Computed values

Calculations on trigonal RuIr2Si2 in P-3m1 with DFT (r2SCAN) yield an elastic constant C33 of 302.8 GPa, an elastic constant C44 of 134.6 GPa, a Poisson's ratio (Hill average) of 0.313, a longitudinal speed of sound in a polycrystal of 5.554 km/s, a transverse speed of sound in a polycrystal of 2.899 km/s and an elastic Debye temperature of 400.8 K.
Calculations on tetragonal In4BP5 in I-4m2 with AM05 yield a volume of 22.6 Å³/atom.
Calculations on cubic Rb3CrTe4 in I-43m with DFT (PBEsol) yield a net magnetic moment of 0.12 μB/atom.
Measurements on unstrained SrAl2O4 (P21) find a band gap of 6.5 eV. Calculations on α-SrAl2O4 (-1.5% biaxial strain in the (010) plane) with revM11 yield a theoretical band gap of 11.54 eV.
Calculations on rhombohedral MgScInSiO6 in R3 (on the lattice of MgAlInSiO6) with mBJ (remark: doubtful) yield a hole mass (harmonic mean over directions) of 2.090 m_e.
Calculations on trigonal ordered In0.875Ga0.125Te0.375Se0.625 in P3m1 (at 4.5 GPa) with HSE06+D3 yield a volume of 27.8 Å³/atom.
With SOGGA11, we obtain for InBP2 in P3m1 a formation energy of 0.14 eV/atom.
Calculations on tetragonal Ca2Lu2O5 in P4/mmm with HISS+SOC yield a theoretical band gap of 4.00 eV.
Calculations on tetragonal La4Tl2O in I4/mmm with mBEEF yield a volume of 29.7 Å³/atom.
Experimentally, unstrained CaWO4 (I41/a) has a volume of 13.04 Å³/atom (298 K, diffraction). Calculations on tetragonal CaWO4 in I4_1/a (+1.5% uniaxial strain along [001]) with DFT (r2SCAN) yield a volume of 13.2 Å³/atom.
Calculations on tetragonal Sr2AgBi in P4/mmm (P4/mmm order with 33% unlike pairs) with DFT (PBEsol) yield a volume of 31.1 Å³/atom.
Calculations on cubic Rb2LiGaF6 in Fm-3m with DD-r2SCANH yield a theoretical smallest direct gap of 12.30 eV.
With DFT (r2SCAN), we obtain for orthorhombic ordered Sn0.2Ge0.4Si0.4 in Imm2 (+4.5% uniaxial strain along [100]) a volume of 24.4 Å³/atom.
With hybrid DFT (HSE06), we obtain for tetragonal BaLa2ZnS5 in I4/mcm a theoretical band gap of 2.35 eV.
With DFT (PBEsol), we obtain for α-GaAgO2 in R-3m an elastic constant C33 of 438.4 GPa, an elastic constant C44 of 16.72 GPa and a Poisson's ratio (Hill average) of 0.356.
Calculations on monoclinic VNi2Ge in P2_1/m with SevenNet-l3i5 (machine-learned potential) yield a formation energy of -0.24 eV/atom.
Calculations on monoclinic LiNb13O33 in C2/m (+2.25% shear strain between [100] and [010]) with DFT (r2SCAN) (remark: doubtful: the cells may differ in a second way, such as a distortion that only some of them made, so their differences needn't come from the stated change) yield a theoretical band gap of 2.28 eV.
Calculations on CoPt3 in Pm-3m (-1.5% uniaxial strain along [110]) with BEEF-vdW (remark: doubtful) yield a density of states within about 0.2 eV of the Fermi level of 1.387 states/eV per atom, a mean Fermi velocity of 3.090 10⁵ m/s, a spin polarisation near the Fermi level of -40.33 % and an energy relative to the unstrained cell of 2.731 meV/atom.
With DFT (r2SCAN), we obtain for cubic ordered Sc3Mg0.5Zn0.5O in Fm-3m a density of states within about 0.2 eV of the Fermi level of 0.482 states/eV per atom.
Calculations on trigonal Rh2Cu7 in P-31m with BLYP (remark: doubtful: it includes the strain energy of another functional's geometry) yield a formation energy of 0.06 eV/atom.
With rev-vdW-DF2, we obtain for orthorhombic WTiMo2Te8 in Imm2 (+1.2% uniaxial strain along [010]) a volume of 25.8 Å³/atom.
Calculations on cubic GaSb in Pa-3 (+1.6% biaxial strain in the (111) plane) with DFT (PBEsol) yield a density of states within about 0.4 eV of the Fermi level of 0.212 states/eV per atom, an energy relative to the unstrained cell of 3.855 meV/atom and a mean in-plane stress, positive in tension of 1.508 GPa.
With r2SCAN+rVV10, we obtain for trigonal BaAg2C2O6 in P-3 (remark: doubtful) a hole mass (harmonic mean over directions) of 3.011 m_e.
Calculations on tetragonal MgPt2Ni in P4/mmm (spins ferromagnetic) with hybrid DFT (HSE06) yield a density of states within about 0.4 eV of the Fermi level of 0.309 states/eV per atom, a spin polarisation near the Fermi level of -38.83 % and a largest spin moment on one atom of 1.265 μB.